According to revPBE+D3(BJ), Ga2AlP3 (C222) has a calculated electronic band gap of 1.74 eV.
As measured, unstrained CrB (Cmcm) has a volume of 8.50 Å³/atom (diffraction). According to PBEsol, chromium monoboride (CrB) (No. 63) (+2% strain applied along the [010] axis) has a cell volume per atom of 8.2 Å^3/atom.
At the PBE+D3(BJ) level, In8P5Sb3 (No. 6) shows a calculated electronic band gap of 0.00 eV.
In the lab, Au (Fm-3m) shows a shear modulus of 28.5 GPa (polycrystal, hard-drawn), a Young's modulus of 74.5 GPa (polycrystal, cast), a C11 of 192.44 GPa (single crystal, 296.5 K) and a C12 of 157 GPa (fcc). According to LDA, Au (Fm-3m) has a DOS within ~0.2 eV of EF of 0.281 states/eV per atom, a mean carrier speed at the Fermi energy of 13.43 10⁵ m/s, a GH of 26.43 GPa, a polycrystalline Young's modulus (Hill) of 75.86 GPa, an elastic stiffness coefficient c11 of 213.4 GPa and an elastic stiffness coefficient c12 of 184.5 GPa.
As measured, unstrained Mn2AlB2 (Cmmm) has an ordered moment of 0.71 μB (for Mn, at 1.6 K, by neutron diffraction). According to PBE, manganese aluminum boride MAB phase (-1.2% strain applied along the [100] axis) has a DOS within ~0.2 eV of EF of 0.500 states/eV per atom, a spin polarization P close to the Fermi level of 36.38 %, a largest on-site spin moment of 0.442 Bohr magnetons, an E_strained − E_unstrained of 1.468 meV/atom and a uniaxial tensile stress (negative in compression) of -4.150 GPa.
At the PBE level, CoPtNi2 (No. 10) shows a DOS within ~0.2 eV of EF of 1.364 states/eV per atom, a mean carrier speed at the Fermi energy of 2.507 10⁵ m/s, a spin polarization P close to the Fermi level of -72.45 % and a largest on-site spin moment of 1.791 Bohr magnetons.
At the rev-vdW-DF2 level, FeCuO4 (Amm2) shows a cell volume per atom of 9.7 Å^3/atom.
According to LDA, Ba2TiRuO6 (No. 123) ((001) biaxial strain, ε = -1%) has a DOS within ~0.2 eV of EF of 0.376 states/eV per atom.
According to PBE+D3(BJ), W2S3Se (P3m1) has a cell volume per atom of 18.0 Å^3/atom.
At the MACE-MPA-0 (machine-learned potential) level, CSi3O8 (C2/m) shows a lowest optical-branch frequency at the BZ center (negative for an imaginary mode) of -473.5 1/cm.
According to HSE06@PBE, GeSiN2O (Cm) (+2.4% uniaxial strain along [001]) has a calculated electronic band gap of 4.99 eV.
Experiment gives unstrained ZrFe6Ge6 (P6/mmm) an ordered moment of 1.96 μB (for Fe, 2 K, powder neutron diffraction). At the LDA (VWN) level, ZrFe6Ge6 (P6/mmm) (+2.4% biaxial strain in the (11-20) plane, other dimensions held) shows a DOS within ~0.4 eV of EF of 0.964 states/eV per atom, a spin polarization P close to the Fermi level of -25.17 % and a largest on-site spin moment of 1.959 Bohr magnetons.
At the SevenNet-l3i5 (machine-learned potential) level, CeHgSn (No. 186) shows a lowest optical-branch frequency at the BZ center (negative for an imaginary mode) of 43.04 1/cm.
At the CHGNet 0.3.0 (machine-learned potential) level, NaBi (P4/mmm) shows a cell volume per atom of 30.1 Å^3/atom.
At the r2SCAN level, La2ScAlO6 (No. 12) shows a calculated Eg (direct) of 4.578 eV.
In experiments on unstrained ZnSe (P63mc), the volume is 22.39 Å³/atom (diffraction). At the PET-OMAD-S (machine-learned potential) level, wurtzite ZnSe (P63mc) (+1.2% biaxial strain in the (10-10) plane) shows a cell volume per atom of 22.7 Å^3/atom.
At the LDA level, Ba2ZrTiO6 (No. 123) (+1.2% strain applied along the [100] axis) shows a lattice parameter c of 4.070 Å, a D_calc of 6.301 g cm⁻³, an average nearest-neighbor distance ⟨dNN⟩ of 2.163 Å, a minimum distance from Ti to its nearest neighbors of 1.965 Å, a maximum first-shell Ti–neighbour separation r_max of 2.035 Å and an average transverse strain of -0.289 %.
In experiments on CdSe (P63mc), the volume is 28.05 Å³/atom (diffraction). According to PBE, zinc-blende cadmium selenide (No. 216) has a cell volume per atom of 29.9 Å^3/atom.
According to MACE-MPA-0+D3(BJ) (machine-learned potential), cubic silver oxide (+1.6% (001) biaxial strain, out-of-plane dimension fixed) has a lowest optical-branch frequency at the BZ center (negative for an imaginary mode) of 26.74 1/cm.
Measurements on ZnS (zincblende, F-43m) find a band gap of 3.7 eV (300 K). At the PBE level, zinc sulfide (ZnS) (No. 186) (P63mc configuration 1 prior to optimization) shows a calculated electronic band gap of 2.16 eV.
At the PBEsol level, Nd2V2O7 (No. 227) (+3% (001) biaxial strain, out-of-plane dimension fixed) shows a DOS within ~0.4 eV of EF of 1.307 states/eV per atom, a spin polarization P close to the Fermi level of 99.22 %, a largest on-site spin moment of 2.880 Bohr magnetons and an average in-plane normal stress (+ tensile, − compressive) of 11.73 GPa.
According to LDA, TaMoC2 (No. 123) has a DOS within ~0.2 eV of EF of 0.460 states/eV per atom and a mean carrier speed at the Fermi energy of 6.806 10⁵ m/s.
According to LDA, Ga3Al3As5Sb (No. 156) has a ΔEf of -0.36 eV atom⁻¹.
At the HSE06 level, gadolinium orthogallate (GdGaO3) (No. 167) shows a total magnetic moment per atom of 1.40 μ_B/atom.